DFT results

formula	symmetry	system	observed	theory	remark	result
NiSc2O4	P-1, #2	-	-	r²SCAN+U	-	largest atomic moment 1.68 μB; magnetisation 0.03 T; lead of parallel spins over the best other order -55 meV per magnetic atom
MnVO3	Pnma, #62	-	-	r²SCAN+U	-	density 4.20 g/cm³; energy above competing phases 14 meV/atom
BiGa2OF7	Imm2, #44	-	-	r²SCAN	-	density 5.30 g/cm³; energy above competing phases 66 meV/atom; cohesive energy 4.15 eV/atom
Ti2AuZnSb3	P63mc, #186	-	-	r²SCAN+rVV10	-	density 7.86 g/cm³; energy above competing phases 219 meV/atom; cohesive energy 3.59 eV/atom; states at Fermi level 0.37 per eV per atom
GeTc2O6	P42/mnm, #136	-	-	HSE	-	calculated band gap 2.49 eV
CaF2 (calcium fluoride)	P6/mmm, #191	-	CaF2 (Fm-3m): volume 13.50 Å³/atom (100 K, diffraction)	r²SCAN	-	volume 14.9 Å³ per atom
CoO	P63/mmc	-	-	r²SCAN+U	-	magnetic moment 0.00 μB per atom
W2Mo9MnC6	Cm	-	-	r²SCAN	-	magnetic moment 0.00 μB per atom
Ca3RuO5	Cc, #9	-	-	r²SCAN	-	magnetisation 0.00 T; lead of parallel spins over the best other order -3 meV per magnetic atom
LiMg7Fe6Te14	P-3, #147	-	-	r²SCAN	-	formation energy -0.49 eV per atom
SiO2 (silica)	R-3, #148	-	SiO2 (P42/mnm): optical gap 8.75 eV (single crystal, 290 K, optical absorption threshold)	HSE	-	calculated least direct gap 7.77 eV
HgZn2Se2I2	Fmm2	-	-	r²SCAN	-	magnetic moment 0.00 μB per atom
C2NF3	R3m, #160	-	-	G0W0 from r²SCAN	-	calculated least direct gap by G0W0 with spin-orbit coupling 13.07 eV; calculated excess of the least direct gap over the band gap by G0W0 with spin-orbit coupling 0.00 eV
NiSn2Te3	P63/mmc, #194	-	-	r²SCAN+rVV10	-	formation energy -0.22 eV per atom
TiAsO3	C2, #5	-	-	r²SCAN+U+rVV10	-	formation energy -2.39 eV per atom
La2Pd3Ge	R-3m, #166	-	-	r²SCAN	-	shear modulus 26 GPa; Young's modulus 72 GPa
Sc2ZrO5	P63/mmc	-	-	r²SCAN	-	formation energy -3.62 eV per atom
In2RuO5	C2/m, #12	-	-	r²SCAN	-	volume 12.1 Å³ per atom
Ta2CO7	P-1, #2	-	-	r²SCAN+rVV10	-	volume 12.5 Å³ per atom
YNb3O6	Immm, #71	-	-	r²SCAN	-	largest atomic moment 0.37 μB; magnetisation 0.00 T; lead of parallel spins over the best other order -4 meV per magnetic atom
WO (tungsten monoxide)	P-3m1, #164	-	-	r²SCAN	-	density 12.74 g/cm³; cohesive energy 6.77 eV/atom; states at Fermi level 0.294 per eV per atom
CoPd2HfO6	C2/m, #12	-	-	r²SCAN+U	-	volume 11.4 Å³ per atom
FeCuAsI	C2/m, #12	-	-	r²SCAN+rVV10	-	volume 21.9 Å³ per atom
Hf3Sn	Pm-3m	-	-	r²SCAN	-	shear modulus 58 GPa; Young's modulus 149 GPa
Li11Ni13O32	R32	double counting: following, bands: r2scan, kelvin: 600	-	r²SCAN+DMFT at 600 K	-	magnetic ions' share of the states at the poorer edge of the gap by DMFT, taken as 0 if there is no gap or a wide band sets it 0.00 %
ZnV7O12	P1, #1	-	-	r²SCAN+U	the magnetic order is undecided	magnetic moment 0.65 μB per atom
ZnMnSe2	Pmn21, #31	-	-	HSE	-	calculated band gap 2.67 eV
Sc4CS3	C2/c, #15	-	-	r²SCAN	-	magnetic moment 0.00 μB per atom
TiCrGe	P-62m, #189	-	-	r²SCAN	-	shear modulus 88 GPa; Young's modulus 212 GPa
Li3CaCuTe3	P21/m, #11	(10-2) face	-	r²SCAN+rVV10	-	surface energy 0.43 J/m²
SmCu3Fe4O12	Im-3	(110) surface	-	r²SCAN+U	may be polar	surface energy 1.36 J/m²
LaCu2Au4	R-3m	-	-	r²SCAN	-	volume 19.3 Å³ per atom